At the PBE level, K2Li8NbVO10 (P1) (remark: doubtful: it includes the strain energy of another functional's geometry) shows a formation energy of -2.16 eV per atom. According to MACE-MPA-0 (machine-learned potential), SnSi₂GeO₈ (P1̄, no. 2) has a formation energy of -2.22 eV per atom. According to PBEsol, WNiSi₄ (C2/m, no. 12) (remark: doubtful: it includes the strain energy of another functional's geometry) has a formation energy of -0.25 eV per atom. At the LDA level, Si₃N₂P₂ (P2₁/m, no. 11) shows a formation energy of -0.55 eV per atom. At the PBEsol level, Tl3BiSbCl9 (P3m1) (remark: doubtful: it includes the strain energy of another functional's geometry) shows a formation energy of -0.96 eV per atom. According to revTPSS, TaWMo₂P₄ (Amm2, no. 38) (remark: doubtful: it includes the strain energy of another functional's geometry) has a formation energy of -0.69 eV per atom. At the PBE level, B2 PdMn (Pm3̄m, no. 221) (remark: doubtful: it includes the strain energy of another functional's geometry) shows a formation energy of -0.16 eV per atom. According to rev-vdW-DF2, Ge₃S₂Se₂Te₂ (C2/m, no. 12) has a formation energy of -0.11 eV per atom. At the MACE-MPA-0 (machine-learned potential) level, WGa₂B₂ (Imm2, no. 44) shows a formation energy of 0.25 eV per atom. At the SCAN level, thallium gallium disulfide (P3m1, no. 156) (remark: doubtful: it includes the strain energy of another functional's geometry) shows a formation energy of -0.46 eV per atom. According to PBE, VNb2TaSi4 (Pmm2) has a formation energy of -0.32 eV per atom. According to PBEsol, TaPbGe₂ (P4̄m2, no. 115) has a formation energy of 0.71 eV per atom. According to AM05, Nb₃VWC₅ (R3m, no. 160) has a formation energy of -0.45 eV per atom. According to PBE+U, Cr₈TlO₁₃ (R3̄, no. 148) has a formation energy of -2.14 eV per atom. At the TPSS level, TiAlAs₂ (P4̄m2, no. 115) (remark: doubtful: it includes the strain energy of another functional's geometry) shows a formation energy of -0.28 eV per atom. At the PBE+U level, LiNi₃AlO₅ (C2/m, no. 12) shows a formation energy of -1.96 eV per atom. According to PET-OMat-S (machine-learned potential), Ca₂LaTaN₄ (I4̄m2, no. 119) has a formation energy of -1.17 eV per atom. At the PET-OMAD-S (machine-learned potential) level, Zr₂CuSe₄ (Fd3̄m, no. 227) shows a formation energy of -1.11 eV per atom. According to r2SCAN, a freestanding sheet of TaWSe₄ (remark: doubtful: it includes the strain energy of another functional's geometry) has a formation energy of -0.74 eV per atom. At the PBEsol level, FePt (Imm2) shows a formation energy of -0.15 eV per atom. When FePt (P4/mmm) is measured, the formation enthalpy is -45.9 kJ/mol (give or take 0.02). According to PBE+D3(BJ), TaNbSSe₃ (P3m1, no. 156) has a formation energy of -0.92 eV per atom. At the PBE level, CeCuZn (Imm2, no. 44) shows a formation energy of -0.22 eV per atom. According to PBE, WMo₃Ru₄ (P6̄m2, no. 187) has a formation energy of 0.07 eV per atom. According to r2SCAN, AlBNP (R3m) has a formation energy of -0.43 eV per atom.